DFT results

cubic zirconium dioxide, at 3 GPa
functional: PBE+SOC
volume: 11 A^3/atom
expt.: ZrO2 (Fm-3m) at ambient pressure: volume 10.99 Å³/atom (diffraction)

FePt3 [P4/mmm]
functional: PBEsol
volume: 14 A^3/atom
expt.: FePt3 (Pm-3m): volume 14.42 Å³/atom (diffraction)

ZrSn₃S₄Se₄ [No. 156], +1.2% biaxial strain parallel to (0001)
functional: PBE+D3(BJ)
volume: 24 A^3/atom

HfCoIrSi₂ [No. 67]
functional: r2SCAN
volume: 14 A^3/atom

ZrNb₃Mo₂N₆ [No. 156]
functional: PBE
volume: 11 A^3/atom

cubic PZO [No. 221], at 4 GPa
functional: PBEsol
volume: 14 A^3/atom
expt.: PbZrO3 (Pbam) at ambient pressure: volume 14.27 Å³/atom (100 K, diffraction)

ordered Sn₀.₇₅Ge₀.₂₅O₂ [No. 3], under uniaxial strain of +2% in the [010] direction
functional: PBE
volume: 12 A^3/atom

SrLaGaO4 [I4mm]
functional: PBE
volume: 14 A^3/atom

LiLaCdP₂ [No. 47], at 5 GPa
functional: PBEsol
volume: 18 A^3/atom

PtNi₃GeSi₃ [No. 6], under uniaxial strain of +1% in the [100] direction
functional: MACE-MPA-0 (machine-learned potential)
volume: 13 A^3/atom

Au3Ag3Sn2 [Pmm2]
functional: PET-MAD-S 1.6 (machine-learned potential)
volume: 20 A^3/atom

ordered Sb₂Se₀.₅S₂.₅ [No. 11]
functional: PBE
volume: 27 A^3/atom

KScTi₂O₆ [No. 38]
functional: SevenNet-0 (machine-learned potential)
volume: 12 A^3/atom

Co₃Ni₂Si₁₀ [No. 166]
functional: PET-OMat-S (machine-learned potential)
volume: 13 A^3/atom

Al4P3As [Cm], +2.4% biaxial strain in the (001) plane
functional: PBE
volume: 22 A^3/atom

MgZn₆O₇ [No. 12], under uniaxial strain of +1.2% in the [010] direction
functional: PBEsol
volume: 10 A^3/atom

CoFe₃B₄ [No. 6], -3.6% biaxial strain parallel to (010)
functional: MACE-MPA-0 (machine-learned potential)
volume: 7 A^3/atom

In2Al2N3P [Pmm2]
functional: PET-OMAD-S (machine-learned potential)
volume: 15 A^3/atom

ordered Mg₀.₅Zn₀.₅O [No. 160], -2.4% biaxial strain parallel to (0001)
functional: PET-OMAD-S (machine-learned potential)
volume: 12 A^3/atom

B2 MnPd [No. 221]
functional: r2SCAN
remark: not the ground state
volume: 15 A^3/atom
expt.: volume 15.63 Å³/atom (diffraction)

ordered Sb₂S₁.₅Te₁.₅ [No. 12], under uniaxial strain of +2.4% in the [001] direction
functional: LDA
volume: 28 A^3/atom

Cd5S3Se2 [R3m], at 8 GPa
functional: PET-OMat-S (machine-learned potential)
volume: 24 A^3/atom

t-selenium, -0.8% biaxial strain parallel to (101̄0)
functional: vdW-DF-cx
volume: 24 A^3/atom
expt.: unstrained Se (P3121): volume 26.10 Å³/atom (diffraction)

SrGeTeO₆ [No. 149]
functional: r2SCAN
volume: 14 A^3/atom
expt.: volume 13.34 Å³/atom (diffraction)